Calculated properties

- La₄Cu in I4/m, #87: isotropic Eliashberg theory in PBEsol isotropic Eliashberg Tc 6.9 K
- ordered Hg₀.₂₅Zn₀.₇₅S in Pmn2₁, #31: phonons at Γ and the response to a field (r2SCAN) DC dielectric constant specified in the AMSET settings 10.4, polar phonon effective energy ħω_eff 31 meV
- Cs2SnTe4 in Pnma: r2SCAN+rVV10 atomic volume 42 Å³ per atom
- SrAuO₂ in C2/m, #12: PBE0 total magnetic moment per atom 0.0 μB/atom
- Bi12GeO20 in I23, (110) surface: r2SCAN surface energy σ 0.6 J m⁻²
- SbB₃O₆ in C2, #5: r2SCANh ΔEf -2.3 eV/atom
- Mn₂FeGa in Imm2, #44: r2SCAN total magnetic moment per atom 0.0 μB/atom [expt.: Mn2FeGa (tetragonal Heusler (D0_22-type), I4/mmm): saturation moment per atom = 0.1775 μB (5 K, magnetometry)]
- CdAlSbS in Pmn2₁, #31: HSE06 with spin-orbit coupling where it matters, over all directions effective mass of electrons 0.16 m_0
- In₃Se₄ in R3̄m, #166: r2SCAN, intrinsic part, bands filled at 300 K r2SCAN spin Hall conductivity with spin polarization parallel to the spin current 3 ħ/e S/cm, spin Hall conductivity (r2SCAN) 4 ħ/e S/cm
- LaY3Sc4O12 in Pm: r2SCAN K0 175 GPa
- MgHg2Se3 in Imm2, temperature: 900, bands: hse06, carriers: electrons, doping: 19: strained cells' stresses (r2SCAN) longitudinal modulus used as AMSET input 69 GPa
- ScZrN in P6̄m2, #187: G0W0 from r2SCAN hot-electron lifetime at 2 eV (G0W0) 4.6 fs, electron IMFP at 2 eV (G0W0) 1.6 nm, electron IMFP at 5 eV (G0W0) 0.3 nm, G0W0 quasiparticle lifetime of holes 2 eV below the Fermi level 1.9 fs, G0W0 hole inelastic mean free path at 2 eV 0.6 nm
- TmTaGe in P4/nmm, #129: r2SCAN ΔEf -0.7 eV/atom
- Fe4CoAl in P4/mmm: r2SCAN, from the optical spectrum ωp,intra 5.30 eV
- KGe₂V₃O₉ in P6₃/mmc, #194: HSE06, on the structure from r2SCAN+U ion-clamped dielectric constant 3.38
- MnNi6Zn in P4/mmm: r2SCAN ΔEf -0.1 eV/atom
- Ca2SnGe2 in P4/mbm: r2SCAN calculated density 4.66 g/cc, energy relative to competing phases 17 meV/atom, cohesive energy 3.65 eV/atom, N(EF) 0.39 per eV per atom
- ScCoB₄ in Pbam, #55: r2SCAN total magnetic moment per atom 0.0 μB/atom
- palladium selenate in C2/c, #15: r2SCAN+U total magnetic moment per atom 0.0 μB/atom
- Nb₂Ni₃Se₈ in Pbam, #55: perturbation theory (r2SCAN) optical dielectric constant (AMSET input) 16.4
- CaPdGe₂ in Cmcm, #63, (110)-oriented surface: r2SCAN surface energy σ 0.8 J m⁻²
- SrSn3O4 in P-62c, (11-20) surface: r2SCAN surface energy σ 0.5 J m⁻²
- MgCdSi2P4 in I-4: r2SCANh static k value 10
- Ba₂NiUO₆ in Fm3̄m, #225: r2SCAN+U (remark: without scattering by spins) a-axis lattice thermal conductivity κ_lat at room temperature (r2SCAN+U, phonon BTE) 4.58 W/m-K, b-axis κL at room temperature from the phonon BTE with r2SCAN+U 4.58 W/m-K, r²SCAN+U Boltzmann transport lattice thermal conductivity κ_lat along [001] at room temperature 4.58 W/m-K, phonon thermal conductivity κph in the direction where it is highest, from the Boltzmann equation with r2SCAN+U at room temperature 4.58 W/m-K, κl,avg (300 K, isotopically pure, BTE, r²SCAN+U) 4.59 W/m-K
- Cu₂ZnSiSe₂S₂ in Pc, #7, temperature: 600, bands: hse06, carriers: holes, doping: 19: derived from AMSET without the carriers' screening of phonons (r2SCAN's bands fitted to HSE06's, with spin-orbit coupling), and from the phonons' Boltzmann equation (r2SCAN) ZT_max (p-type, T = 600 K, κph scaled from 300 K) 0.272
- YNbN₂ in P6₃/mmc, #194, (101̄1)-oriented surface: r2SCAN surface energy σ 2.3 J m⁻²
- double perovskite Cs2NaScCl6 in Fm-3m: r2SCAN+rVV10 total magnetic moment per atom 0.0 μB/atom
- WMo₂O₆ in P4₂/mnm, #136: Boltzmann equation in the hybrid HSE06 (remark: without scattering by spins) anisotropy factor κ_lat(max)/κ_lat(min) at room temperature from the BTE with the HSE06 hybrid functional 1.46, κL along the lowest-κL direction (HSE06, 300 K) 5.96 W/m-K, direction-averaged lattice thermal conductivity κ_lat at room temperature from the HSE06 phonon BTE 7.78 W/m-K
- Nd₄AsTe₃ in Cmmm, #65: r2SCAN+rVV10 calculated density 7.01 g/cc, energy relative to competing phases 5 meV/atom, N(EF) 0.43 per eV per atom
- Zr₆Tc₅Au in Immm, #71, (100)-oriented surface: r2SCAN E_vac − EF 4.2 eV
- calcium tellurate in Pbcn, #60: r2SCANh, of the electrons alone, at long wavelengths Δn 0.130, real part of the refractive index 1.768
- Hf2MnCo5B2 in P4/mbm: r2SCAN calculated electronic band gap 0.0 eV